Computed values

formula & space group & system & method & remark & top optical phonon [cm⁻¹] & experiment \\
\hline
trigonal MgHgTe2 & P3m1, trigonal & pressure: 1 GPa & r2SCAN & without LO-TO splitting & 252 & - \\
B1 BaO & - & (001) biaxial strain, ε = +0.5% & r2SCAN & doubtful: two programs disagree under PBEsol; without LO-TO splitting & 117 & unstrained BaO (Fm-3m): highest zone-centre phonon 146 cm⁻¹ (infrared TO mode) \\
hexagonal Ta2Ga & P63/mmc, hexagonal & - & vdW-DF3-opt2 & without LO-TO splitting & 230 & - \\
cubic CrFeCoSi & F-43m, cubic & - & BEEF-vdW & without LO-TO splitting & 328 & - \\
Ba4Au4BiSb3 & P-43m & - & SevenNet-0 (machine-learned potential) & without LO-TO splitting & 103 & - \\
rhombohedral Hf3S & R-3c, rhombohedral & - & rev-vdW-DF2 & without LO-TO splitting & 413 & - \\
W3MoS4Te4 & P3m1 & -3% biaxial strain in the (0001) plane, other dimensions held & PET-OMAD-S+D3(BJ) (machine-learned potential) & without LO-TO splitting & 435 & - \\
rhombohedral LiLaSn2O6 & R3, rhombohedral & - & r2SCAN & without LO-TO splitting & 747 & - \\
tetragonal MnPbAl2 & I4/mmm, tetragonal & in the MnGaAl2 lattice & PET-OMat-S (machine-learned potential) & without LO-TO splitting & 400 & - \\
tetragonal SrAgSeCl & P4/nmm, tetragonal & in the SrAgTeCl lattice & PBEsol & without LO-TO splitting & 225 & - \\
hcp Ni & P63/mmc, hexagonal & +4.5% shear, axes [1-100] and [11-20] & HSE12 & without LO-TO splitting & 251 & - \\
monoclinic NaLiCs2S2 & C2/m, monoclinic & - & PET-OMAD-S (machine-learned potential) & without LO-TO splitting & 554 & - \\